CGa2Ni2Y [P4/mmm] | GGA-PBEsol | V/N 13.4 Å3/atom
AsB4P2Sb [P-4m2] | GGA-PBEsol (remark: doubtful) | static dielectric constant ε0 10.7
ordered CsYMg0.5Zn0.5Se3 [Amm2] | r2SCAN+SOC (remark: doubtful: it includes the strain energy of another functional's geometry) | enthalpy of formation -1.76 eV atom⁻¹
RbAlO2 [I-42d] | r2SCAN+D3(BJ) | V/N 15.3 Å3/atom; vs observed: RbAlO2 (Fd-3m): volume 15.47 Å³/atom (diffraction)